Calculated properties

Within HISS, K2AgAuS2 [Amm2] is found to have a calculated band gap of 2.13 eV.

Within HSE06 hybrid DFT, a 2D sheet of trigonal Br₆GePb₂ [P-31m] (4-layer) is found to have a calculated band gap of 3.03 eV.

tetragonal MgSn₄Te₅ [I4/m] was studied in HSE06 hybrid DFT, where its calculated band gap equals 0.39 eV.

Within HSE06+D3, Hf4Te3SH4Br4 [R3m] is found to have a calculated band gap of 2.22 eV.

Within r2SCAN meta-GGA, orthorhombic Cu₅Pd₃ [Cmmm] is found to have a calculated band gap of 0.00 eV.

Within DFT-LDA, triclinic Ag₆BiS₄SbSe₄ [P1] is found to have a calculated band gap of 0.00 eV.

A (010)-oriented surface of monoclinic Al₂In₃N₃P₂ [Cm] (d_slab = 7.2 Å) was studied in r2SCAN+rVV10, where its calculated band gap equals 1.19 eV.

Within DFT (PBEsol), monoclinic Ca₂FeP₂Ru₃Si₂ [C2] is found to have a calculated band gap of 0.00 eV.

Within HISS, a (001)-oriented surface of monoclinic barium indium oxide [C2/m] (d_slab = 11.9 Å) is found to have a calculated band gap of 3.36 eV. When Ba2In2O5 (Ima2) is measured, the optical gap is 2.94 eV (at an unstated temperature, by diffuse reflectance spectroscopy, on a polycrystal).

Within r2SCAN+SOC, a (100)-oriented surface of tetragonal Cu₂Pt₂Y [I4/mmm] (d_slab = 5.6 Å) is found to have a calculated band gap of 0.00 eV.

Within HSE06 hybrid DFT, a (100)-oriented surface of tetragonal Mg₅STe₄ [I-4m2] (d_slab = 6.7 Å) (remark: doubtful: the cells may differ in a second way, such as a distortion that only some of them made, so their differences needn't come from the stated change) is found to have a calculated band gap of 2.94 eV.

tetragonal magnesium sulphate [I-4] was studied in DFT (PBEsol), where its calculated band gap equals 5.67 eV.

Within HSE06 hybrid DFT, the (11-20) surface of CoAuIn3 [P3m1] (6.7 Å film) is found to have a calculated band gap of 0.00 eV.

Within HSE12, orthorhombic Ag₅Pd [Cmmm] is found to have a calculated band gap of 0.00 eV.

Within PBE0+SOC, Cu2AgAuGa4O8 [C2/m] is found to have a calculated band gap of 2.75 eV.

Within r2SCAN+D3(BJ), a (001)-oriented surface of orthorhombic AgCa₂N [Cmcm] (d_slab = 7.3 Å) is found to have a calculated band gap of 0.00 eV.

Within N12-SX, the (010) surface of SnSi3 [Imm2] (19.8 Å film, hydrogen-capped) is found to have a calculated band gap of 1.01 eV.

orthorhombic Br₃FeTl [Pnma] was studied in DFT-LDA, where its calculated band gap equals 0.00 eV.

tetragonal AlAuTi [I4mm] was studied in HSE06 hybrid DFT, where its calculated band gap equals 0.00 eV.

Within HISS, orthorhombic MgO₂Sn [Ama2] is found to have a calculated band gap of 3.37 eV.

A (100)-oriented surface of monoclinic Ag₈Sn₃ [C2/m] (d_slab = 4.5 Å) was studied in HSE06 hybrid DFT, where its calculated band gap equals 0.00 eV.

Within HSEsol, the (010) surface of Ag2ClBr [Fmm2] (17.7 Å film) is found to have a calculated band gap of 2.87 eV.

A (100)-oriented surface of tetragonal BaGe₂NiSn [I4mm] (d_slab = 9.1 Å) was studied in HSE06 hybrid DFT, where its calculated band gap equals 0.00 eV.

orthorhombic RuSiY [Pnma] was studied in BEEF-vdW, where its calculated band gap equals 0.00 eV.

rhombohedral AlCoLa₂O₆ [R-3] was studied in BLYP, where its calculated band gap equals 0.90 eV.

Within HISS, a (001)-oriented surface of monoclinic NiPS [P2₁/c] (d_slab = 10.9 Å) is found to have a calculated band gap of 0.00 eV.

rock-salt MgSe [Fm-3m] was studied in HSE12, where its calculated band gap equals 2.97 eV. In the lab, MgSe (zincblende, F-43m) shows a band gap of 4.0 eV.

A (110)-oriented surface of cubic RhSnZn [F-43m] (d_slab = 10.7 Å) was studied in HISS, where its calculated band gap equals 0.00 eV.

The (100) surface of Sr2FeReO6 [I4/m] (8.3 Å film) was studied in HSE06 hybrid DFT (remark: doubtful), where its calculated band gap equals 1.08 eV.

A (100)-oriented surface of tetragonal Ga₄InSb₅ [I-4] (d_slab = 4.9 Å) was studied in HSE06 hybrid DFT, where its calculated band gap equals 0.49 eV.

tetragonal Ir₂Mg₂Sr [I4/mmm] was studied in HSE06 hybrid DFT, where its calculated band gap equals 0.00 eV.

A (001)-oriented surface of tetragonal Ca₅Se₄Te [I4/m] (d_slab = 9.0 Å) was studied in HSE12+SOC, where its calculated band gap equals 3.22 eV.